PET-OMAD-S (machine-learned potential) gives Al4 Ga2 La1 (No. 65) a volume of 18.8 Å³/atom. SOGGA predicts that Li1 Os1 Pb1 V1 (No. 216) has a volume of 15.1 Å³/atom. HSE06 predicts that Al2 O3 S3 Si2 (No. 1) has a volume of 14.3 Å³/atom. HSE06 predicts that FrSnTe3 (P-1) has a volume of 46.8 Å³/atom. r²SCAN predicts that Hg1 I2 Pb2 S2 (No. 12) has a volume of 33.4 Å³/atom. r2SCAN+rVV10 predicts that S2 Sn6 Te7 (No. 1) has a volume of 30.1 Å³/atom. r²SCAN predicts that Cu4 Ge1 Se8 Sn1 Zn2 (No. 5) has a volume of 22.5 Å³/atom. HSE06 predicts that Cd1 Pb4 S2 Se1 Te2 (No. 12) has a volume of 28.8 Å³/atom. r²SCAN predicts that Nb3 Ru1 Ta5 (No. 44) has a volume of 17.5 Å³/atom. PBEsol predicts that Ag3 Au5 Li3 (No. 8) has a volume of 15.9 Å³/atom. PBEsol gives NiAs-type SnCu (P63/mmc) a volume of 18.3 Å³/atom. When SnCu (P63/mmc) is measured, the volume is 19.33 Å³/atom (diffraction). LDA predicts that N4 Nb1 O4 Ta3 (No. 8) has a volume of 13.1 Å³/atom. PBEsol predicts that PdAsN (P213) has a volume of 13.2 Å³/atom. r²SCAN predicts that Cr2Co5NiS8 (I-4m2) has a volume of 16.5 Å³/atom. PBEsol gives Cl18 K1 Rb2 V3 (No. 44) a volume of 28.4 Å³/atom. EAM (force field) gives Cu1 Ni1 Ta1 (No. 187) a volume of 13.3 Å³/atom. PBEsol predicts that Al6 Co1 Ge2 (No. 189) has a volume of 15.7 Å³/atom. PBEsol predicts that Al5 Mn1 (No. 182) has a volume of 14.1 Å³/atom. rev-vdW-DF2 predicts that S1 Te1 W1 (No. 38) has a volume of 21.4 Å³/atom. r²SCAN gives Rh3In2S2 shandite a volume of 17.8 Å³/atom. PBEsol predicts that Mg1 Se3 Zn2 (No. 119) has a volume of 23.6 Å³/atom. r²SCAN gives Mg1 Te1 (No. 36) a volume of 33.7 Å³/atom. In experiments on Mg1 Te1 (P63mc), the volume is 32.42 Å³/atom (diffraction). GAM predicts that Al3 As2 B1 P2 (No. 8) has a volume of 19.5 Å³/atom. r2SCAN+rVV10 gives Al2 Ni2 Se5 (No. 164) (remark: not the ground state; doubtful) a volume of 20.3 Å³/atom.